Simulation summary

Experimentally, MoB2 (P6/mmm) has a volume of 8.36 Å³/atom (diffraction).
Q: What does PBE give for alpha-MoB2 (P6/mmm)?
A: The average volume per atom is 8.9 Å³ per atom.

Task: estimate the PBEsol result for CsNaGeCl₆ (F4̄3m).
Answer: VRH Poisson's ratio 0.296, longitudinal wave speed cL in a polycrystal 3.113 km s⁻¹, shear sound speed (polycrystalline) 1.675 km s⁻¹ and Debye temperature from elastic constants 180.1 K

Q: What does PBEsol+D3(BJ) give for a two-dimensional (2D) nanosheet of BN (remark: without LO-TO splitting)?
A: The top zone-centre optical mode is 1371 cm^-1.

Q: What does r2SCAN+D3(BJ) give for Hf4PtS2Se8 (P3m1)?
A: The E_form is -1.39 eV atom⁻¹.